1T-TaS2 (space group P-3m1), Cr substituting for Ta, 1 in 9; r2SCAN meta-GGA (remark: doubtful: it includes the strain energy of another functional's geometry); substitution energy 0.61 eV
MgHfAs2 (space group R3m), (11-20) surface, 7.6 Å film; BEEF-vdW (remark: doubtful: it includes the strain energy of another functional's geometry); specific surface energy 0.89 J/m²
MgNb2Ir3 (space group P4/mmm); DFT (PBEsol) (remark: without LO-TO splitting); highest phonon wavenumber at q = 0 (without LO–TO splitting) 314 1/cm
Co2NiGa3 (space group P4/mmm), (110) surface, 5.9 Å film; HSE06 hybrid DFT; calculated band gap 0.00 eV
orthorhombic lanthanum yttrium oxide (space group Pnma); HSE06 hybrid DFT; calculated band gap 6.37 eV
Nb5MoSn2 (space group P-4m2), V substituting for Nb (site 1 of 2), 20% V; r2SCAN meta-GGA; near-Fermi-level density of states (DOS, window half-width ≈ 0.4 eV) 0.987 states/eV per atom
BaCuSn (space group P63/mmc), neutral Ba vacancy, 24-atom cell, from the pure elements; HSE06 hybrid DFT (remark: doubtful: it includes the strain energy of another functional's geometry); defect formation energy 3.81 eV
hexagonal Ca2NCl (calcium nitride chloride) (space group P63/mmc), neutral Cl antisite on the N site (Cl_N), 32 atoms per supercell, pure elements as reference; MACE-MPA-0 (machine-learned potential); defect formation energy 0.67 eV
tetragonal VWGe4(110) surface (space group P4/mmm), 9.3 Å thick film; DFT (PBEsol); workfunction 4.36 eV
CsGaS3 (space group P21/c), neutral Ga vacancy, 40-atom cell; DSH (remark: doubtful); calculated largest eigenvalue gap in the neighborhood of the Fermi level 2.469 eV; vs experiment: undoped CsGaS3 (P21/c): band gap = 2.78 eV (powder, optical absorption edge)
In4Hf3O12 (space group P1); r²SCAN+rVV10; strong optical absorption onset E_onset at 10 μm⁻¹ 4.550 eV; reflectance at 589 nm 12.95 %; refractive index at 589 nm 2.124; Im(ñ) at 589 nm 0.000; refractive index at 193 nm 2.451; Im(ñ) at 193 nm 0.799
orthorhombic Ca2GeP2 (space group Cmc21), neutral P antisite on the Ge site (P_Ge), 30 atoms per supercell, pure elements as reference; HSE06 hybrid DFT (remark: doubtful: it includes the strain energy of another functional's geometry); defect formation energy 0.72 eV